DFT results

| Crystal | Space group | observed | Theory | Result |
|---|---|---|---|---|
| Sr3Au2 | R-3 | volume = 32.59 Å³/atom (diffraction) | r²SCAN | mean atomic volume 33.3 Å³ per atom |
| CsCrTeO6 | P312, trigonal | - | r²SCAN | energy separation to the next valence band of the same spin 0.74 eV |